{"formula": "LaPd3Sn", "sg": "Imma, no. 74", "xc": "PET-MAD-S 1.6 (machine-learned potential)", "Debye temperature derived from elastic moduli [K]": 212.8}
{"formula": "Zr3Ir", "sg": "I-42m, no. 121", "xc": "hybrid DFT (HSE06)", "theoretical band gap Eg [eV]": 0.00, "observed": "band gap 0 eV (a metal, no gap)"}
{"formula": "NbMo3S7Se", "sg": "Cm", "case": "neutral S vacancy (site 2 of 7), 24-atom cell", "xc": "DFT (LDA)", "density of states within about 0.4 eV of the Fermi energy [states/eV per atom]": 0.383}
{"formula": "purple gold (AuAl2)", "case": "Fe(Al) defect, 1 in 16", "xc": "DFT-PBEsol", "density of states within about 0.4 eV of the Fermi energy [states/eV per atom]": 0.360, "DOS spin polarization near EF [%]": -8.76, "total spin magnetic moment of the cell [μB]": 2.711, "highest spin moment of any atom [μB]": 2.875}
{"formula": "Sc4SbTe3", "sg": "I4/mmm", "case": "(100) surface, 11.6 Å film", "xc": "r2SCAN+SOC", "work function φ [eV]": 3.47}
{"formula": "ScRhPtIn", "sg": "I-4m2", "case": "(100) surface, 6.4 Å film", "xc": "r2SCAN+D3(BJ)-ATM", "density of states within about 0.2 eV of the Fermi energy [states/eV per atom]": 0.516}
{"formula": "ScIrCoGa(110)", "sg": "F-43m, no. 216", "case": "10.7 Å film", "xc": "DFT-PBEsol", "surface energy per unit area [J/m2]": 1.94}
{"formula": "WCoNi2", "sg": "I4/mmm", "case": "(100) surface, 7.0 Å film", "xc": "hybrid DFT (HSE06)", "remark": "doubtful: the cells may be in different spin or electronic states, so their differences needn't come from the stated change", "density of states within about 0.2 eV of the Fermi energy [states/eV per atom]": 0.428}
{"formula": "Ca2RuZn3", "sg": "R-3m", "xc": "r2SCAN+rVV10+SOC", "density of states within about 0.4 eV of the Fermi energy [states/eV per atom]": 0.467}
{"formula": "Cu3ZnTe4", "sg": "P-43m, no. 215", "case": "neutral Cu(Te) defect, 32-atom cell", "xc": "hybrid DFT (HSE06)", "density of states within about 0.4 eV of the Fermi energy [states/eV per atom]": 0.524}
{"formula": "LaZnSbS", "sg": "R-3m, no. 166", "case": "Te(Sb) defect, 1 in 8", "xc": "WC", "theoretical HOMO-LUMO gap [eV]": 0.000}
{"formula": "HfFe4Ge6", "sg": "I-42m", "xc": "DFT-PBEsol", "E_form [eV atom⁻¹]": -0.34}
{"formula": "LaRuRhAs2", "sg": "I-4m2, no. 119", "case": "neutral La(Ru) defect, 25-atom cell, from the pure elements", "xc": "DFT (r2SCAN)", "formation energy E_f [eV]": 0.95}
{"formula": "Ca3Pt3Cu", "sg": "Cmcm", "case": "Au substituting for Cu, 1 in 6", "xc": "hybrid DFT (HSE06)", "density of states within about 0.4 eV of the Fermi energy [states/eV per atom]": 0.301}
{"formula": "HfPt2S6", "sg": "R-3, no. 148", "case": "nanosheet, 3 layers", "xc": "r2SCAN+D3(BJ)", "direction-averaged hole mass mh (harmonic mean) [m₀]": 0.854}
{"formula": "TaNb3C2N2", "sg": "P-6m2, no. 187", "xc": "DFT-PBEsol", "single-crystal elastic constant C33 [GPa]": 646.9, "single-crystal elastic constant C44 [GPa]": 131.0, "ν_VRH": 0.279, "longitudinal wave velocity of the polycrystalline aggregate [km s⁻¹]": 7.493, "shear sound speed (polycrystalline) [km s⁻¹]": 4.147, "Debye temperature derived from elastic moduli [K]": 624.5}